At the PET-MAD-S 1.6+D3(BJ) (machine-learned potential) level, monoclinic InN2Sc (C2/m, no. 12) shows a bulk modulus B of 203 GPa. Experimentally, Ba3B2N4 (P212121) has a = 4.247, b = 11.056, c = 14.757 Å (diffraction, on the paper's own axes). According to DFT-PBEsol, Ba3B2N4 (P212121) has a cell length a of 4.207 angstrom, a b-axis lattice constant of 10.97 angstrom, a unit cell dimension c of 14.60 angstrom, a crystal density of 4.827 g/cm3, an average nearest-neighbor distance of 1.806 angstrom and a distance from boron to the closest atom in its first coordination shell of 1.341 angstrom.